According to GW (G0W0 from PBE), cubic CsAlO2 in Fd-3m has a computed smallest direct gap of 6.701 eV. At the mBJ level, HgTiO3 in R-3c (+2% uniaxial strain along [1-100]) shows a computed smallest direct gap of 2.623 eV. According to HSE06@PBE, Li4AgF5 in C2/m (+1.5% biaxial strain in the (001) plane) has a computed smallest direct gap of 4.910 eV. According to DFT (PBE), trigonal ordered MoS0.75Se0.75Te0.5 in P3m1 has a computed smallest direct gap of 0.591 eV. According to GFN1-xTB (tight binding), monoclinic GeSi5 in C2/m (+3.6% (100) biaxial strain, out-of-plane dimension fixed) has a computed smallest direct gap of 0.158 eV. At the HSE06@PBE level, AlN in P-6m2 shows a computed smallest direct gap of 2.816 eV. When AlN (F-43m) is measured, the smallest direct gap is 5.93 eV (film, spectroscopic ellipsometry). At the GW (G0W0 from PBEsol) level, trigonal Mg2ZnO3 in P-3m1 (under biaxial strain of +1% in the (0001) plane) shows a computed smallest direct gap of 5.192 eV. According to PBE0@PBE, monoclinic ordered AlSe0.75S0.25 in Pm has a computed smallest direct gap of 2.560 eV. According to PBE0@PBE, tetragonal ordered Zr0.5Hf0.5Se2 in P-4m2 has a computed smallest direct gap of 1.910 eV. At the DFT (PBEsol) level, Li3AlH6 in R-3 (+3% uniaxial strain along [0001]) shows a computed smallest direct gap of 3.577 eV. According to DFT (PBEsol), SrAl2ZrO6 in Imm2 (on the lattice of BaAl2ZrO6) has a computed smallest direct gap of 3.444 eV. According to r2SCAN+D3(BJ), wurtzite MgTe (under biaxial strain of -1.2% in the (0001) plane) has a computed smallest direct gap of 3.244 eV. Measurements on unstrained MgTe (β, wurtzite, P63mc) find a band gap of 3.49 eV (direct). According to r2SCAN meta-GGA, trigonal ordered In0.5Ga0.5As in P3m1 (under biaxial strain of +1.6% in the (0001) plane) (remark: doubtful: the gap is so narrow that the bands may be crossed or inverted) has a computed smallest direct gap of 0.105 eV. In experiments on unstrained In0.5Ga0.5As (alloy, F-43m), the band gap is 0.81 eV. At the DFT-LDA level, monoclinic CdPTe3 in C2/m (+3.6% (001) biaxial strain, out-of-plane dimension fixed) shows a computed smallest direct gap of 0.618 eV. According to GW (G0W0 from PBE), orthorhombic SiSe2 in Ibam (under biaxial strain of +3% in the (100) plane) has a computed smallest direct gap of 3.622 eV. According to HSE06 hybrid DFT, Al2PAs in P-4m2 has a computed smallest direct gap of 2.248 eV. At the HSE06@PBE level, monoclinic Sr2ZnWO6 in P2_1/c (+2% (001) biaxial strain, out-of-plane dimension fixed) shows a computed smallest direct gap of 5.159 eV. According to DFT (PBEsol), rhombohedral ordered GaP0.4As0.6 in R3m (uniaxially strained by +2.25% along [11-20]) has a computed smallest direct gap of 0.663 eV. Measurements on unstrained GaP0.4As0.6 (alloy, F-43m) find a band gap of 1.91 eV (300 K). At the HSE06@PBE level, trigonal ordered W0.5Mo0.5Se1.75Te0.25 in P3m1 (under biaxial strain of +1% in the (0001) plane) shows a computed smallest direct gap of 1.765 eV. According to DFT (PBEsol), GaAs (sheared by +2.25% between the [110] and [001] axes) has a computed smallest direct gap of 0.289 eV. Measurements on unstrained GaAs (zincblende, F-43m) find a band gap of 1.43 eV. At the DFT (PBEsol) level, trigonal Ti2Si3C5 in P3m1 shows a computed smallest direct gap of 1.196 eV. At the GW (G0W0 from PBEsol) level, cubic Li2O in Pn-3m shows a computed smallest direct gap of 4.901 eV. According to TPSS, monoclinic CdSnO3 in C2/m (uniaxially strained by +2.4% along [010]) has a computed smallest direct gap of 0.932 eV. Measurements on unstrained CdSnO3 (Pnma) find an optical gap of 3.0 eV (at an unstated temperature). According to PBE+D3(BJ), orthorhombic LiS2O2Cl in Imm2 has a computed smallest direct gap of 2.143 eV.